First-principles data

(11-20) PbFCl surface (space group P63/mmc, #194), 6.4 Å thin film; DFT (LDA); calculated direct band gap: 3.191 eV [experiment: bulk PbFCl (P4/nmm): optical gap 4.59 eV (single crystal, transmission edge)]
(10-10) wurtzite MgTe surface, 7.9 Å thin film; HSE06@PBE; electron affinity (EA): 3.05 eV
(0 0 1) PbMg surface (space group Pmma, #51), 16.0 Å thin film; DFT-PBEsol; electronic DOS in a window of about ±0.2 eV centered on the Fermi energy: 0.477 states/eV per atom
GaTe, Si substituting for Ga (site 2 of 3) in a sheet, 16.7% Si; DFT-PBEsol; cell parameter a: 4.142 Å; cell length b: 23.14 Å; thickness t measured between outermost atomic centres: 5.435 Å; average nearest-neighbor distance at the 4-coordinate dopant site: 2.573 Å; relative variation of the area per atom: 0.517 %
(1 1 0) zinc-blende Si0.5Ge0.5 surface, H-terminated 7.9 Å slab; DFT-HSE06; electron affinity (EA): 3.06 eV
Fe2Cr (space group P-3m1, #164); vdW-DF; electronic DOS in a window of about ±0.2 eV centered on the Fermi energy: 0.977 states/eV per atom; Fermi-surface average of vF: 3.478 10⁵ m/s; spin polarisation in the vicinity of the Fermi level: 15.10 %; highest spin moment of any atom: 1.953 μ_B
W2Mo3 (space group C2/m), (100) surface, 7.0 Å film; DFT-PBEsol; electronic DOS in a window of about ±0.2 eV centered on the Fermi energy: 0.870 states/eV per atom
Sc2YLaO6 (space group Pmn21, #31); DFT-PBEsol; V/N: 12.6 Å3/atom
Ta2O5 (space group Cmmm); PBE0@PBE; calculated direct band gap: 5.226 eV [experiment: Ta2O5 (Amm2): band gap 4.0 eV (powder, diffuse reflectance)]
In2YN3 (space group P-3m1, #164), neutral N vacancy defect (next to 3 In and 3 Y), relative to the pure elements, supercell of 24 atoms; MACE-MPA-0 (machine-learned potential); formation enthalpy: 1.98 eV
ScSbSe2Te (space group R3m, #160); optB88-vdW; electronic DOS in a window of about ±0.4 eV centered on the Fermi energy: 0.193 states/eV per atom
NiCoCs2Cl6 (space group P-3m1, #164); DFT-PBE; V/N: 28.2 Å3/atom